Simulation summary

Formula & Symmetry & Case & measured & Functional & Remark & Result \\
\hline
L12 YPt3 & Pm-3m & - & - & DFT-PBEsol & doubtful & resistivity ρ at 300 K 13.8 μΩ·cm \\
B1 lanthanum monosulfide & - & -1% (001) biaxial strain & unstrained LaS (cubic, Fm-3m): density = 5.75 g/cm³ & DFT-PBEsol & - & D_calc 5.909 g cm⁻³; mean nearest-neighbour (NN) spacing 2.874 angstrom; distance from sulfur to the closest atom in its first coordination shell 2.874 angstrom; distance from sulfur to the furthest atom in its first coordination sphere 2.909 angstrom; lattice strain perpendicular to the (001) planes 0.203 % \\
perovskite MgCNi3 & - & at a pressure of 3 GPa & - & DFT-PBE & - & electronic density of states near the Fermi level (within about 0.2 eV) 0.887 states/eV per atom \\
ZrCo2Si2 & I4/mmm & at a pressure of 15 GPa & - & PET-OMAD-S (machine-learned potential) & - & Hill-averaged shear modulus G_H 129.1 GPa; modulus of elasticity (Hill average) 330.3 GPa; C11 373.8 GPa; C12 190.3 GPa; C13 173.6 GPa; C33 419.8 GPa \\
Zn2SrAs2 & P-3m1 & - & - & rVV10 & - & volume per atom 23.3 Å3/atom \\
Na2IF & P4/mmm & - & - & PET-OMAD-S (machine-learned potential) & doubtful: the cell and its end members may not have kept one structure & ΔE_mix vs. Fm-3m NaI and Fm-3m NaF 313.0 meV atom⁻¹ \\
GaInBP3 & Imm2 & - & - & PET-OMat-S (machine-learned potential) & - & volume per atom 19.0 Å3/atom \\
Cs2PtC2 & P-3m1 & - & - & PET-OMAD-S (machine-learned potential) & - & bulk elastic modulus 38 GPa \\
WC-type niobium nitride & - & at a pressure of 3 GPa & NbN (phase not stated) at ambient pressure: resistivity = 78 μΩ cm & DFT-PBEsol & doubtful & resistivity ρ at 300 K 29.1 μΩ·cm \\
GaInN2 & R-3m & biaxially strained by -3% in the (0001) plane, cell otherwise fixed & In0.5Ga0.5N (alloy, wurtzite, P63mc): band gap = 1.75 eV (film, 295 K, optical absorption) & HSE06@PBE & - & computed band-gap energy 1.99 eV \\
AlInP2 & P-4m2 & - & Al0.5In0.5P (alloy, F-43m): smallest direct gap = 2.61 eV (film, 6e+17 carriers per cm³, p-type cladding layer in laser structure, photoreflectance) & DFT-PBE & - & computed minimum direct band gap 1.553 eV \\
In4SbP3 & P-43m & - & - & DFT-PBEsol & - & volume per atom 27.6 Å3/atom \\